Simulation summary

CuAl₃ in C2/m, #12; DFT-r2SCAN; incompressibility 105 GPa
L12 Fe₃Ga; DFT-PBE; mean atomic volume 12.2 Å^3/atom; vs measured: volume = 12.67 Å³/atom (diffraction)
Mo2Ru3 in P-3m1; SCAN (remark: doubtful: it includes the strain energy of another functional's geometry); formation energy from the elements 0.17 eV atom⁻¹
CrFeCo3Cu3 in P-4m2; MACE-MPA-0 (machine-learned potential); incompressibility 154 GPa
Hf4AgZnAl6 in C2/m, +3% shear strain between [010] and [100]; rev-vdW-DF2; density of electronic states g(E) within roughly 0.4 eV on either side of the Fermi level 0.545 states/eV per atom; ΔE vs. the undeformed cell 4.051 meV/atom; shear stress 2.464 GPa
elemental selenium in P3₁21, #152, biaxially strained by +2% in the (0001) plane; PBE+D3(BJ); ΔE vs. the undeformed cell 1.514 meV/atom; mean in-plane stress (negative in compression) 0.534 GPa
ZrReS₃Te in P3m1, #156, biaxially strained by -1.2% in the (0001) plane; DFT-PBE; calculated band gap 0.00 eV
Cd2ZnS2Se in I-4m2, -0.5% biaxial strain in the (001) plane; DFT (LDA); ΔE vs. the undeformed cell 0.210 meV/atom; mean in-plane stress (negative in compression) -0.292 GPa
alpha-antimony sesquioxide, biaxially strained by -0.5% in the (001) plane; MACE-MPA-0+D3(BJ) (machine-learned potential); ΔE vs. the undeformed cell 0.112 meV/atom; mean in-plane stress (negative in compression) -0.202 GPa
LaTa₃O₉ in C2/m, #12, uniaxial strain ε = -1.6% along [001]; DFT-PBEsol; lattice parameter along the a axis 16.59 angstrom; cell length b 5.563 angstrom; unit cell dimension c 9.518 angstrom; density ρ 7.543 g/cm3; average nearest-neighbor distance 2.000 angstrom; shortest La nearest-neighbour distance 2.612 angstrom
ZrWO₅ in Pmm2, #25, at 10 gigapascals; DFT-PBE (remark: doubtful); hole conductivity effective mass (directional harmonic mean) 1.222 m_0
InGaAsSb in Pmm2, +1.5% biaxial strain in the (010) plane, other dimensions held; DFT-PBEsol; ΔE vs. the undeformed cell 4.643 meV/atom; mean in-plane stress (negative in compression) 1.763 GPa
SnO, sheet, on the lattice of CdO; DFT-HSE06; calculated band gap 2.88 eV
Pb₂SnTiO₆ in P4/mmm, #123; DFT-PBE; lattice parameter along the a axis 4.053 angstrom; unit cell dimension c 8.052 angstrom; density ρ 8.497 g/cm3; average nearest-neighbor distance 2.156 angstrom; minimum distance from Pb to any other atom 2.801 angstrom
WMoS₄ in P6̄m2, #187, uniaxial strain ε = -2% along [112̄0]; PBE+D3(BJ); calculated Eg (direct) 1.638 eV; vs measured: unstrained WMoS4 (alloy, P63/mmc): smallest direct gap = 1.92 eV (80 K, reflectance)
β-trilithium antimonide; vdW-DF-C09; arithmetic mean of the Voigt and Reuss shear moduli 28.69 GPa; VRH Young's modulus 67.70 GPa; elastic constant C11 49.61 GPa; elastic constant C12 28.03 GPa; elastic constant C44 53.88 GPa
RhCoCuNi in Cm, #8; AM05 (remark: doubtful: it includes the strain energy of another functional's geometry); formation energy from the elements 0.15 eV atom⁻¹
WMo₂Pt₆ in C2/m, #12; PET-OMat-S (machine-learned potential); arithmetic mean of the Voigt and Reuss shear moduli 121.7 GPa; VRH Young's modulus 317.0 GPa
CoFe in Cmme, #67; DFT-PBEsol; density of electronic states g(E) within roughly 0.2 eV on either side of the Fermi level 1.074 states/eV per atom; avg. Fermi velocity vF 2.740 10⁵ m/s; degree of spin polarisation around EF -63.08 %; largest atomic spin magnetic moment 2.545 μB; vs measured: CoFe (ordered CsCl type, Pm-3m): ordered moment = 3.05 μB (for Fe, approximate)
Cd2PI in P3m1; DFT (LDA); mean atomic volume 29.4 Å^3/atom
ScGaTa₂O₈ in Imm2, #44, at 2.5 gigapascals; PET-OMat-S (machine-learned potential); mean atomic volume 11.6 Å^3/atom
MnPtTe₂ in Pmma, #51, uniaxial strain ε = +2% along [100]; DFT-PBEsol; distance from manganese to the furthest atom in its first coordination sphere 2.813 angstrom; average transverse strain -0.488 %
ReMoSe₄ in P3̄m1, #164; vdW-DF-C09 (remark: doubtful: it includes the strain energy of another functional's geometry); formation energy from the elements -0.34 eV atom⁻¹
AgInAsCl in I2₁2₁2₁, #24; DFT-PBE; mean atomic volume 29.8 Å^3/atom
SrPbCuO₃ in Imm2, #44, at 2.5 gigapascals; PBE+D3; mean atomic volume 14.9 Å^3/atom
Ti₆MgAlC₂ in P4/mmm, #123; MACE-MPA-0 (machine-learned potential); lowest optical-branch frequency at the BZ center (negative for an imaginary mode) 135.0 cm^-1
Al4P3As in Amm2, on the lattice of Ga4P3As; DFT-PBE; average nearest-neighbor distance 2.397 angstrom; ⟨d⟩ from the Al site to its 4 NNs 2.410 angstrom
strontium lanthanum gallate in I4mm, #107; DFT-r2SCAN; calculated Eg (direct) 4.002 eV
SnSiGe₂ in P4̄m2, #115, uniaxial strain ε = +2.4% along [001]; DFT-r2SCAN; mean atomic volume 25.0 Å^3/atom
Li₂CdSnPb₂ in R3m, #160; DFT-PBEsol; mean atomic volume 23.4 Å^3/atom
rock-salt rubidium bromide in Fm3̄m, #225; DFT-PBE; hole conductivity effective mass (directional harmonic mean) 1.548 m_0
TaCoAl in Cmmm, #65; MACE-MPA-0 (machine-learned potential); formation energy from the elements -0.20 eV atom⁻¹